Computed values

Compound & Space group & Case & Functional & Remark & Highest optical phonon frequency at Γ [1/cm] & expt. \\
\hline
Sn$_2$Pb$_3$Si$_3$ & P3m1, No. 156 & - & SevenNet-l3i5 (machine-learned potential) & without LO-TO splitting & 430 & - \\
titanium orthosilicate & F$\bar{4}$3m, No. 216 & - & PBE & without LO-TO splitting & 1050 & - \\
Sb₂SSeTe & - & 2D slab & PBE+D3(BJ) & without LO-TO splitting & 247 & - \\
cubic scandium(III) nitride & - & +0.75% shear strain between [001] and [110] & PBE & without LO-TO splitting & 285 & ScN (Fm-3m): highest zone-centre phonon 340.7 cm⁻¹ (film, spectroscopic ellipsometry) \\
BaPb$_3$ & Pm$\bar{3}$m, No. 221 & - & SevenNet-0 (machine-learned potential) & without LO-TO splitting & 85 & - \\
NbTaN$_2$ & P$\bar{3}$m1, No. 164 & - & PBEsol & without LO-TO splitting & 565 & - \\
ScAlN$_2$ & R$\bar{3}$m, No. 166 & - & PW91 & without LO-TO splitting & 671 & - \\
2H-SnS2 & P-3m1 & +2% uniaxial strain along [1-100] & PBEsol+D3 & without LO-TO splitting & 333 & unstrained SnS2 (P-3m1): highest zone-centre phonon 339 cm⁻¹ (single crystal, room-temperature far-infrared reflectivity) \\
ferroelectric orthorhombic zirconium oxide & - & +3% biaxial strain in the (100) plane & r2SCAN & without LO-TO splitting & 684 & unstrained ZrO2 (monoclinic, P21/c): highest zone-centre phonon 753 cm⁻¹ (powder, Raman spectroscopy) \\
LiLaCdSb$_2$ & Pmmm, No. 47 & - & PET-OMat-S (machine-learned potential) & without LO-TO splitting & 325 & - \\
CeIr$_5$ & P6/mmm, No. 191 & - & PBEsol & without LO-TO splitting & 226 & - \\
Li2CuAs & Fm-3m & - & SevenNet-0 (machine-learned potential) & without LO-TO splitting & 364 & - \\
WMoS$_2$Se$_2$ & P$\bar{6}$m2, No. 187 & at 2 GPa & GFN1-xTB (tight binding) & without LO-TO splitting & 403 & - \\
TiSiC$_2$ & P6$_3$mc, No. 186 & - & PET-OMat-S+D3(BJ) (machine-learned potential) & without LO-TO splitting & 792 & - \\
Zn$_2$HfSiO$_6$ & R3, No. 146 & - & MACE-MPA-0 (machine-learned potential) & without LO-TO splitting & 672 & - \\
Na3As-type trisodium antimonide & - & -1.5% biaxial strain in the (0001) plane & PET-OMAD-S (machine-learned potential) & without LO-TO splitting & 204 & - \\